First-principles data

| Crystal | Symmetry | Theory | Result | measured |
|---|---|---|---|---|
| UAuSn | P6_3/mmc | r2SCAN | field gradient Vzz (Sn) -3.51 ×10²¹ V/m²; field gradient's asymmetry (Sn) 0.36 | - |
| ordered Hg0.5Cd0.25Zn0.25S | I-42m | r2SCAN | field gradient Vzz (Cd) 4.46 ×10²¹ V/m²; field gradient's asymmetry (Cd) 0.00; field gradient Vzz (Zn) 0.21 ×10²¹ V/m²; field gradient's asymmetry (Zn) 0.00; quadrupole coupling size (Zn) 0.620 MHz; highest NQR line (Zn) 0.186 MHz | - |
| MgHf2C | R-3m | r2SCAN | field gradient Vzz (Mg) -2.17 ×10²¹ V/m²; field gradient's asymmetry (Mg) 0.00; quadrupole coupling size (Mg) 10.5 MHz; highest NQR line (Mg) 3.14 MHz; field gradient Vzz (Hf) 16.2 ×10²¹ V/m²; field gradient's asymmetry (Hf) 0.00 | - |
| CaMgSi2O6 (calcium magnesium metasilicate) | C2/c | r2SCAN | field gradient Vzz (Ca) 2.48 ×10²¹ V/m²; field gradient's asymmetry (Ca) 0.03; quadrupole coupling size (Ca) 2.45 MHz; highest NQR line (Ca) 0.524 MHz; field gradient Vzz (Mg) -3.83 ×10²¹ V/m²; field gradient's asymmetry (Mg) 0.08 | field gradient asymmetry = 0.75 (for Mg, by magic-angle-spinning NMR, on a powder) |
| Cd3SeS2 | Fdd2 | r2SCAN+rVV10 | field gradient Vzz (Se) -1.01 ×10²¹ V/m²; field gradient's asymmetry (Se) 0.39 | - |
| Tc2N | P6_3/mmc | r2SCAN | field gradient Vzz (Tc) -2.06 ×10²¹ V/m²; field gradient's asymmetry (Tc) 0.00; quadrupole coupling size (Tc) 6.41 MHz; highest NQR line (Tc) 1.07 MHz; field gradient Vzz (N) 1.17 ×10²¹ V/m²; field gradient's asymmetry (N) 0.00 | - |
| TlCeAlSe4 | P2_1/m | r2SCAN+rVV10 | field gradient Vzz (Tl) 5.29 ×10²¹ V/m²; field gradient's asymmetry (Tl) 0.98; field gradient Vzz (Al) -1.14 ×10²¹ V/m²; field gradient's asymmetry (Al) 0.45; quadrupole coupling size (Al) 4.04 MHz; highest NQR line (Al) 1.17 MHz | - |
| Li3Pu2ZrS6 | C2/m | r2SCAN | field gradient Vzz (Zr) -1.82 ×10²¹ V/m²; field gradient's asymmetry (Zr) 0.48; quadrupole coupling size (Zr) 7.73 MHz; highest NQR line (Zr) 2.23 MHz | - |